Computed values

DFT (r2SCAN) run on ordered Ge0.875Sn0.125 [Cm] (remark: without LO-TO splitting) finished: highest optical phonon frequency at Γ = 286 cm-1; vs experiment: Ge0.875Sn0.125 (alloy, diamond cubic, biaxially strained, Fd-3m): highest zone-centre phonon 291.1 cm⁻¹ (film, 300 K, Raman spectroscopy)
DFT-PBEsol run on zirconium molybdenum nitride (ZrMoN2) [Pmmn] (remark: without LO-TO splitting) finished: highest optical phonon frequency at Γ = 580 cm-1
MACE-MPA-0 (machine-learned potential) run on sodium cadmium tin oxide (Na2CdSnO4) [I-4] (remark: without LO-TO splitting) finished: highest optical phonon frequency at Γ = 603 cm-1
PET-MAD-S 1.6 (machine-learned potential) run on lithium barium silver arsenide (LiBa2AgAs2) [P-6m2] (remark: without LO-TO splitting) finished: highest optical phonon frequency at Γ = 337 cm-1
DFT-PBEsol run on ordered Sn0.25Si0.75O2 [Pmmm] (remark: without LO-TO splitting) finished: highest optical phonon frequency at Γ = 938 cm-1
DFT (r2SCAN) run on lanthanum indium bismuth telluride (LaIn2BiTe4) [P2/m], (001)-plane biaxial strain: +3.6% (remark: without LO-TO splitting) finished: highest optical phonon frequency at Γ = 123 cm-1
DFT (r2SCAN) run on AcHgO6I [P312], (0001)-plane biaxial strain: -3% (remark: without LO-TO splitting) finished: highest optical phonon frequency at Γ = 725 cm-1
PET-MAD-S 1.6+D3(BJ) (machine-learned potential) run on HfZrSnS6 [Cm], +2% biaxial strain in the (001) plane, other dimensions held (remark: without LO-TO splitting) finished: highest optical phonon frequency at Γ = 331 cm-1
DFT-PBEsol run on Fe3PbSn2 [P6/mmm] (remark: not the ground state; without LO-TO splitting) finished: highest optical phonon frequency at Γ = 257 cm-1
hybrid DFT (HSE06) run on NbO [Pm-3m], +1% uniaxial strain along [111] (remark: without LO-TO splitting) finished: highest optical phonon frequency at Γ = 506 cm-1
hybrid DFT (HSE06) run on Au2AgIn2Sn [P-4m2], -2.25% biaxial strain in the (001) plane (remark: without LO-TO splitting) finished: highest optical phonon frequency at Γ = 150 cm-1
DFT-PBEsol run on Co-Sn-Pb compound Co2Sn3Pb [Fmm2], under an applied pressure of 8 GPa (remark: without LO-TO splitting) finished: highest optical phonon frequency at Γ = 248 cm-1
DFT-PBEsol run on calcium molybdenum oxide (CaMoO4) [P2/c] (remark: doubtful: it relaxed to a cell whose proportions differ from the given one's by over 8%; without LO-TO splitting) finished: highest optical phonon frequency at Γ = 864 cm-1; vs experiment: CaMoO4 (I41/a): highest zone-centre phonon 877 cm⁻¹ (Raman spectroscopy)
DFT (r2SCAN) run on Fr2WOCl5 [I4mm], (001)-plane biaxial strain: +1% (remark: without LO-TO splitting) finished: highest optical phonon frequency at Γ = 972 cm-1
DFT-PBEsol run on barium silicide (Ba3Si5) [P-62m] (remark: without LO-TO splitting) finished: highest optical phonon frequency at Γ = 432 cm-1
DFT (r2SCAN) run on Ti-Co compound Ti3Co [Immm] (remark: without LO-TO splitting) finished: highest optical phonon frequency at Γ = 310 cm-1